HSE06@PBE predicts that Al$_4$As$_3$Sb (Cm) (+4.5% biaxial strain in the (010) plane, other dimensions held) has a computed smallest direct gap of 1.046 eV. PBE0 predicts that InAlSb$_2$ (indium aluminum antimonide) (P-4m2) (-0.5% uniaxial strain along [100]) has a computed smallest direct gap of 1.930 eV. PBE0@PBE gives CdHgZnS$_3$ (cadmium mercury zinc sulfide) (P3m1) (+2% biaxial strain in the (0001) plane) a computed smallest direct gap of 2.054 eV. GW (G0W0@PBE) gives In$_2$AlP$_2$As (P3m1) a computed smallest direct gap of 0.899 eV. HSE06@PBE gives K$_2$PO$_3$F (Pnma) (+1.2% uniaxial strain along [100]) a computed smallest direct gap of 6.431 eV. LDA predicts that Mg$_4$SeTe$_3$ (I-42m) has a computed smallest direct gap of 2.056 eV. HSE06@PBE predicts that monoclinic AlGaO$_3$ has a computed smallest direct gap of 5.144 eV. Experimentally, AlGaO3 (alloy, R-3c) has a band gap of 6.45 eV (film, XPS energy-loss onset). PBE0 predicts that KScZr$_2$O$_6$ (potassium scandium zirconium oxide) (Amm2) has a computed smallest direct gap of 6.400 eV. HSE06@PBE predicts that CdS (cadmium sulfide) (P6$_3$mc) has a computed smallest direct gap of 1.982 eV. Experiment gives CdS (sphalerite, F-43m) a band gap of 2.42 eV (298 K). PBE0@PBE predicts that Mg$_2$SnGeO$_6$ (R3) (at 4 GPa) has a computed smallest direct gap of 5.960 eV. HSE06@PBE predicts that Mo4SeTe7 (Pm) (-2.4% biaxial strain in the (001) plane) has a computed smallest direct gap of 1.145 eV. HSE06 gives SnHfO$_4$ (tin hafnium oxide) (Cmmm) (on the lattice of SnGeO4) a computed smallest direct gap of 4.805 eV.